Computed values

When Pb3Ca (space group Pm-3m, No. 221) is calculated with DFT (r2SCAN) (remark: doubtful), the average DOS within approximately ±0.2 eV of the Fermi level is 0.363 states/eV per atom and the average band velocity magnitude at EF is 5.580 10⁵ m/s. We ran SCAN on Cd3B2Ge3C2 (space group P-6m2, No. 187) (pressurized to 4.5 GPa) and found that its average DOS within approximately ±0.2 eV of the Fermi level is 0.307 states/eV per atom. We ran DFT (PBEsol) on Sr2SnRuO6 (space group I4/m) and found that its average DOS within approximately ±0.2 eV of the Fermi level is 0.497 states/eV per atom, its spin polarisation in the vicinity of the Fermi level is -99.53 % and its maximum spin magnetic moment on a single atom is 1.373 Bohr magnetons. When a 2D slab of HfTiS2Se2 is calculated with DFT (PBE) (remark: doubtful), the average DOS within approximately ±0.2 eV of the Fermi level is 0.097 states/eV per atom. When L12 PtFe3 (pressurized to 12 GPa) is calculated with DFT (PBEsol), the average DOS within approximately ±0.2 eV of the Fermi level is 1.103 states/eV per atom, the spin polarisation in the vicinity of the Fermi level is -30.74 % and the maximum spin magnetic moment on a single atom is 2.582 Bohr magnetons. As measured, PtFe3 (Pm-3m) at ambient pressure has an ordered moment of 2.7 μB (for Fe). We ran DFT (PBE) on AuCu3-type Sn3Y (at the lattice parameters of YIn3) and found that its average DOS within approximately ±0.2 eV of the Fermi level is 0.548 states/eV per atom, its average band velocity magnitude at EF is 7.348 10⁵ m/s, its VRH shear modulus G is 20.96 GPa, its VRH-averaged elastic modulus E is 57.20 GPa, its elastic stiffness constant C11 is 84.12 GPa and its elastic stiffness constant C12 is 63.42 GPa. We ran rev-vdW-DF2 on Ge2SbGaTe5 (space group P3m1, No. 156) (under biaxial strain of -2.4% in the (0001) plane) (remark: doubtful) and found that its average DOS within approximately ±0.2 eV of the Fermi level is 0.349 states/eV per atom and its energy difference ΔE with respect to the unstrained lattice is 7.661 meV/atom. When TiZrSi2 (space group Pmmm, No. 47) is calculated with DFT-LDA, the average DOS within approximately ±0.2 eV of the Fermi level is 0.512 states/eV per atom. We ran WC on V4Zn5 (space group I4/mmm) (+0.8% biaxial strain in the (001) plane) and found that its average DOS within approximately ±0.2 eV of the Fermi level is 0.671 states/eV per atom. When Pt2GeSi (space group P21/m) (+3% biaxial strain in the (010) plane) is calculated with MS2, the average DOS within approximately ±0.2 eV of the Fermi level is 0.272 states/eV per atom. We ran DFT (r2SCAN) on NbMoSe4 (space group P-6m2, No. 187) and found that its average DOS within approximately ±0.2 eV of the Fermi level is 0.440 states/eV per atom. We ran DFT (PBEsol) on CoGe (space group Pm-3m, No. 221) (at the lattice parameters of RuGe) (remark: doubtful) and found that its average DOS within approximately ±0.2 eV of the Fermi level is 0.524 states/eV per atom and its spin polarisation in the vicinity of the Fermi level is -1.74 %. When NbSbBr (space group P-6m2) (-0.5% biaxial strain in the (0001) plane) is calculated with rev-vdW-DF2, the average DOS within approximately ±0.2 eV of the Fermi level is 0.691 states/eV per atom, the energy difference ΔE with respect to the unstrained lattice is 0.599 meV/atom and the average in-plane stress (σxx + σyy)/2 (tensile > 0) is -0.685 GPa. When MoC (space group F-43m, No. 216) is calculated with DFT-LDA, the average DOS within approximately ±0.2 eV of the Fermi level is 0.585 states/eV per atom and the average band velocity magnitude at EF is 3.873 10⁵ m/s. When CoMoGe2 (space group P21) (+2% uniaxial strain along [010]) is calculated with DFT (PBEsol), the average DOS within approximately ±0.2 eV of the Fermi level is 0.877 states/eV per atom, the energy difference ΔE with respect to the unstrained lattice is 3.668 meV/atom and the σ_uniaxial (tensile > 0) is 4.329 GPa. We ran DFT (PBEsol) on PtSi (space group Pnma, No. 62) (at the lattice parameters of NiSi) and found that its average DOS within approximately ±0.2 eV of the Fermi level is 0.195 states/eV per atom. When GdSc (space group Pm-3m, No. 221) is calculated with DFT-LDA (remark: not the ground state), the average DOS within approximately ±0.2 eV of the Fermi level is 1.477 states/eV per atom, the average band velocity magnitude at EF is 3.131 10⁵ m/s, the spin polarisation in the vicinity of the Fermi level is 2.61 % and the maximum spin magnetic moment on a single atom is 6.820 Bohr magnetons. We ran RPBE on AlB2-type VB2 and found that its average DOS within approximately ±0.2 eV of the Fermi level is 0.404 states/eV per atom and its average band velocity magnitude at EF is 4.924 10⁵ m/s. When TaSnS4 (space group P2/m) (on the lattice of TaPtS4) is calculated with PBE+D3(BJ), the average DOS within approximately ±0.2 eV of the Fermi level is 0.378 states/eV per atom. When alpha-Sn is calculated with optB86b-vdW, the average DOS within approximately ±0.2 eV of the Fermi level is 0.079 states/eV per atom, the VRH shear modulus G is 20.46 GPa, the VRH-averaged elastic modulus E is 52.28 GPa, the elastic stiffness constant C11 is 58.01 GPa, the elastic stiffness constant C12 is 29.79 GPa and the elastic stiffness constant C44 is 26.24 GPa. Experimentally, it has a C11 of 70 GPa (inelastic neutron scattering data), a C12 of 29.3 GPa (gray tin) and a C44 of 32 GPa (inelastic neutron scattering data). Experimentally, Sn (I41/amd) has a shear modulus of 20.8 GPa. Experimentally, Sn (β, I41/amd) has a Young's modulus of 50 GPa. We ran DFT (PBE) on gamma-CuTi (-2% axial strain in the [001] direction) and found that its average DOS within approximately ±0.2 eV of the Fermi level is 0.602 states/eV per atom, its average band velocity magnitude at EF is 3.620 10⁵ m/s, its energy difference ΔE with respect to the unstrained lattice is 2.328 meV/atom and its σ_uniaxial (tensile > 0) is -2.415 GPa. When A15 AlMo3 (under biaxial strain of +2.4% in the (001) plane) is calculated with LDA (VWN), the average DOS within approximately ±0.2 eV of the Fermi level is 0.470 states/eV per atom. When FeLaSi (space group P4/nmm, No. 129) (pressurized to 15 GPa) is calculated with DFT (r2SCAN), the average DOS within approximately ±0.2 eV of the Fermi level is 0.771 states/eV per atom. We ran revPBE on LaAg (space group Pm-3m) and found that its average DOS within approximately ±0.2 eV of the Fermi level is 1.067 states/eV per atom, its average band velocity magnitude at EF is 4.648 10⁵ m/s, its directionally averaged bare plasma frequency is 5.187 eV and its direction-averaged resistivity scaling figure of merit (ρ0λ) is 10.22 10⁻¹⁶ Ω m². When NbMnS4 (space group P-6m2, No. 187) is calculated with DFT (r2SCAN) (remark: not the ground state), the average DOS within approximately ±0.2 eV of the Fermi level is 0.385 states/eV per atom, the spin polarisation in the vicinity of the Fermi level is -15.40 % and the maximum spin magnetic moment on a single atom is 3.142 Bohr magnetons. When VTi2C3 (space group Immm, No. 71) (under biaxial strain of -1% in the (100) plane) is calculated with DFT (PBEsol), the average DOS within approximately ±0.2 eV of the Fermi level is 0.329 states/eV per atom, the energy difference ΔE with respect to the unstrained lattice is 3.902 meV/atom and the average in-plane stress (σxx + σyy)/2 (tensile > 0) is -6.452 GPa. We ran DFT (PBE) on a sheet of Fe2AsCl (+1.6% uniaxial strain along a shortest lattice vector, other dimensions held) and found that its average DOS within approximately ±0.2 eV of the Fermi level is 0.476 states/eV per atom, its spin polarisation in the vicinity of the Fermi level is 34.07 % and its maximum spin magnetic moment on a single atom is 2.318 Bohr magnetons. We ran r2SCAN+D3(BJ) on Bi (space group Pmma, No. 51) (P2/m starting geometry) (remark: doubtful) and found that its average DOS within approximately ±0.2 eV of the Fermi level is 0.503 states/eV per atom. We ran rSCAN on α-NiS (space group P63/mmc, No. 194) (under biaxial strain of -1% in the (0001) plane) and found that its average DOS within approximately ±0.2 eV of the Fermi level is 0.614 states/eV per atom, its average band velocity magnitude at EF is 3.471 10⁵ m/s, its energy difference ΔE with respect to the unstrained lattice is 2.250 meV/atom and its average in-plane stress (σxx + σyy)/2 (tensile > 0) is -2.491 GPa. When TiNb2Mo5 (space group Cm) (-2.4% biaxial strain in the (001) plane) is calculated with DFT (r2SCAN), the average DOS within approximately ±0.2 eV of the Fermi level is 0.618 states/eV per atom, the energy difference ΔE with respect to the unstrained lattice is 22.52 meV/atom and the average in-plane stress (σxx + σyy)/2 (tensile > 0) is -8.898 GPa. When CdSbSnCl (space group Pmmn) is calculated with DFT (PBEsol), the average DOS within approximately ±0.2 eV of the Fermi level is 0.247 states/eV per atom. We ran DFT (PBE) on tetragonal perovskite RuSrO3 (space group I4/mcm, No. 140) and found that its average DOS within approximately ±0.2 eV of the Fermi level is 0.463 states/eV per atom, its spin polarisation in the vicinity of the Fermi level is -26.43 % and its maximum spin magnetic moment on a single atom is 1.182 Bohr magnetons. When RuSrO3 (perovskite, Pnma) is measured, the ordered moment is 1.4 μB (for Ru, neutron diffraction).